triclinic C4H8N10O8 in P-1, (001)-plane biaxial strain: +3%, cell clamped out of plane by r2SCAN meta-GGA => calculated minimum direct energy gap 2.968 eV
monoclinic CdAl2O4 in P21/m, under biaxial strain of -1% in the (001) plane by GGA-PBEsol => average volume per atom 10.1 A^3/atom
rhombohedral P, under uniaxial strain of +1% in the [1-100] direction, other dimensions fixed by HSE06+D3(BJ) => average DOS within approximately ±0.2 eV of the Fermi level 0.097 states/eV per atom
tetragonal Mg2Cd3Se5 in I-4m2 by CHGNet 0.3.0 (machine-learned potential) => bulk modulus 48 GPa
monoclinic C2H4N2Se2 in P21/c by DD-RSH-CAM+SOC => calculated energy gap 3.60 eV
orthorhombic LuScMn4C4 in F222, under biaxial strain of +1.2% in the (001) plane by r2SCAN meta-GGA => largest C–ligand distance in the first coordination shell 2.017 Å, (001) out-of-plane strain -1.242 %
rhombohedral NaSn2As2 in R-3m by GGA-PBEsol => average volume per atom 25.5 A^3/atom [observed: volume = 25.55 Å³/atom (diffraction)]
hexagonal Y5Ge3 in P63/mcm by AM05 => average DOS within approximately ±0.4 eV of the Fermi level 0.649 states/eV per atom